## ZrCl (zirconium monochloride) (R-3m, rhombohedral), two-dimensional (2D) nanosheet, 1 ML
PBE+D3(BJ) results
cleaving energy: 0.3 J m⁻²

## tausonite (strontium titanate)
hybrid DFT (HSE06) results
calculated largest energy gap near the Fermi level: 3.331 eV
calculated E_LUMO − E_HOMO: 3.331 eV
lab value: band gap 3.2 eV (bulk)

## CdZn2O3 (Imm2, orthorhombic), In substitutional on Zn (In_Zn), 1 out of 10
DFT (LDA) results
remark: doubtful: it includes the strain energy of another functional's geometry
ΔE_sub: 0.3 eV

## YCI (C2/m), sheet, 2 layers
PBE+D3(BJ) results
cleaving energy: 0.3 J m⁻²

## rock-salt lead sulfide, (110) surface, film 4.2 angstroms in thickness
DFT-PBE results
E_vac − E_CBM: 3.0 eV
lab value: PbS (Fm-3m): electron affinity 4.6 eV (300 K)

## zinc-blende SiGe (F-43m, cubic), (110) surface, H-capped slab of thickness 7.9 Å
DFT-PBEsol results
distance between the slab's top and bottom atomic planes, not counting H: 5.841 Å
minimum pair distance r_min (H atoms omitted): 2.390 Å

## InGaSe2, two-dimensional (2D) nanosheet, biaxial strain ε∥ = +2%
PBE+D3 results
remark: doubtful
E_vac − E_CBM: 4.5 eV

## wurtzite BeTe (P63mc), (11-20) surface, 8.0 Å film
DFT-PBE results
mean nearest-neighbour distance: 2.392 Å
film thickness t from the outermost nuclear positions: 6.272 Å
shortest interatomic distance: 2.364 Å

## zinc-blende ZnS (F-43m)
DFT-PBEsol results
calculated largest energy gap near the Fermi level: 2.024 eV
calculated E_LUMO − E_HOMO: 2.024 eV
lab value: band gap 3.85 eV (zincblende, 19 K, measured value quoted from literature)

## YInN2 (P4/mmm, tetragonal), (110) surface, film 7.2 angstroms in thickness
DFT-PBE results
electron work function: 3.7 eV

## cuprite cuprous oxide, (111) surface, film 9.7 angstroms in thickness
DFT (LDA) results
E_vac − E_VBM: 5.2 eV
lab value: ionisation energy 5.54 eV (cuprite, simple cubic, (111) face, 300 K, photoemission with 6 eV laser light)

## FePtNi2 (Pmmm), (110) surface, 8.4 Å film
DFT (LDA) results
net magnetic moment μ: 1.1 μB/atom

## AgAl (P-6m2), neutral Al-on-Ag antisite, 36-atom cell, Al-rich
DFT-PBEsol results
E_f: 0.7 eV

## MnFe2Pt3Ni6 (Pmm2, orthorhombic), Li substitutional on Ni (Li_Ni) (site 1 of 6), x_Li = 16.7%
DFT-PBEsol results
lattice parameter a: 3.634 Å
unit-cell edge length b: 3.593 Å
cell length c: 11.10 Å
average of the 12 shortest interatomic distances from the doping site: 2.593 Å
relative variation of the volume per atom: 0.366 %

## KNaPb7 (P3m1, trigonal)
DFT-PBE results
ρ: 7.777 g/cm³
mean nearest-neighbour distance: 3.414 Å
lattice parameter a: 6.855 Å
cell length c: 7.937 Å
mean separation ⟨d⟩ between potassium and its 18 closest neighbors: 4.207 Å
mean separation ⟨d⟩ between sodium and its 18 closest neighbors: 4.146 Å

## LiBeAs (P4/nmm), neutral As vacancy, 48-atom cell
DFT (LDA) results
remark: doubtful
total magnetic moment per cell: 0.000 Bohr magnetons
maximum site-projected spin moment: 0.000 Bohr magnetons